{"compound": "V5RuGa2", "space_group": "P-4m2", "method": "r2SCAN", "states at the Fermi level [per eV per atom]": 1.04}
{"compound": "open-framework Si (Si24)", "space_group": "Cmcm", "method": "HSE06", "computed least direct gap [eV]": 1.63, "computed band gap with spin-orbit coupling [eV]": 1.51, "experiment": "smallest direct gap 1.39 eV (powder, optical absorption edge), band gap 1.3 eV (Si24, orthorhombic, direct, approximate value)"}
{"compound": "RaCa4Te5", "space_group": "C2/m", "method": "r2SCAN+rVV10", "energy above hull [meV/atom]": 42, "cohesive energy [eV/atom]": 4.20, "density [g/cm³]": 4.88, "formation energy with spin-orbit coupling [eV/atom]": -1.890}
{"compound": "La3Mg2Pt3", "space_group": "P6_3/mcm", "method": "r2SCAN", "states at Fermi level with spin-orbit coupling [per eV per atom]": 0.60, "cohesive energy with spin-orbit coupling [eV/atom]": 4.75}
{"compound": "Ra2CuScO4", "space_group": "P4/mmm", "method": "r2SCAN", "electron mass (in the ab plane) [m_e]": 2.5, "electron mass (along c) [m_e]": 1.4}
{"compound": "BaZnB2O5", "space_group": "C2", "method": "HSE06", "computed band gap [eV]": 5.46}
{"compound": "K2EuSiSe5", "space_group": "P2_1/c", "method": "r2SCAN+rVV10", "energy above hull [meV/atom]": 21, "cohesive energy [eV/atom]": 3.79, "density [g/cm³]": 4.33, "experiment": "density 4.236 g/cm³ (monoclinic, 171 K, calculated from X-ray cell)"}
{"compound": "La2Y2S3", "space_group": "C2/m", "method": "r2SCAN+rVV10", "states at the Fermi level per eV per atom of its element (La 5d)": 0.70, "states at the Fermi level per eV per atom of its element (La 4f)": 0.16, "states at the Fermi level per eV per atom of its element (Y 4d)": 0.81, "states at the Fermi level per eV per atom of its element (S 3p)": 0.054}
{"compound": "YAuZn3", "space_group": "P2_1/m", "method": "r2SCAN", "permittivity at 633 nm (ε1)": -10, "permittivity at 633 nm (ε2)": 22}
{"compound": "NaGdCl4", "space_group": "P-1", "method": "r2SCAN+rVV10", "magnetic moment [μB per atom]": 0.00}
{"compound": "scheelite-type LuVO4", "space_group": "I41/a", "method": "r2SCAN", "bulk modulus [GPa]": 166, "experiment": "LuVO4 (I41/amd): bulk modulus 147 GPa (powder, high-pressure X-ray diffraction in methanol-ethanol)"}
{"compound": "Y9Mg4Ir", "space_group": "P6_3/mmc", "method": "r2SCAN", "magnetisation [T]": 0.032, "spin polarisation at Fermi level [%]": -23}